Computed values

- B1 potassium fluoride: DFT (PBEsol) calculated electronic band gap 6.21 eV; vs measured: band gap = 10.8 eV
- Fe₂CoPt₂Mn₃ (No. 12): RPBE calculated electronic band gap 0.00 eV
- BiSb₃Se₂Te₄ (No. 6), two-dimensional (2D) nanosheet, layer number N = 1: HSE06@PBE calculated electronic band gap 1.20 eV
- SrCdGeTe₄ (No. 111): PBEsol+D3 calculated electronic band gap 0.00 eV
- (010) ordered Cd₀.₅Zn₀.₅Se surface (No. 8), d_slab = 6.2 Å: PBE0@PBE calculated electronic band gap 3.52 eV; vs measured: bulk Cd0.5Zn0.5Se (alloy, F-43m): band gap = 2.1 eV (experimental value quoted from Adachi's 2009 compilation)
- (010) NbVO₅ surface (No. 8), d_slab = 3.7 Å: DFT (PBEsol) calculated electronic band gap 2.23 eV
- aluminium arsenide (No. 36): HSE06@PBE calculated electronic band gap 2.36 eV; vs measured: AlAs (zinc blende, F-43m): band gap = 2.15 eV (300 K, indirect)
- TiNbO4 (Pc): hybrid DFT (HSE06) calculated electronic band gap 0.00 eV
- V₂MoO₈, two-dimensional (2D) nanosheet: r²SCAN+D3(BJ) calculated electronic band gap 1.59 eV
- Ga4AlAs5 (Cm): PBE0@PBE calculated electronic band gap 1.68 eV; vs measured: Al0.2Ga0.8As (alloy, F-43m): band gap = 1.76 eV (film, low temperature, -400 mV bias, photocurrent onset)
- (100) Cd₃SeS₂ surface (No. 44), d_slab = 10.4 Å: r²SCAN+D3(BJ) calculated electronic band gap 1.87 eV
- AlBCO (P3m1): PBE0@PBE calculated electronic band gap 3.00 eV
- La₈O₄SeS₇ (No. 6): vdW-DF-cx calculated electronic band gap 1.90 eV
- ordered Si₀.₅Ge₀.₅O₂ (No. 119): HSE06+D3(BJ) calculated electronic band gap 6.05 eV
- ordered AlP₀.₅As₀.₅ (No. 160): hybrid DFT (HSE06) calculated electronic band gap 2.00 eV
- Sr₂ZrRuO₆ (No. 87): WC calculated electronic band gap 0.00 eV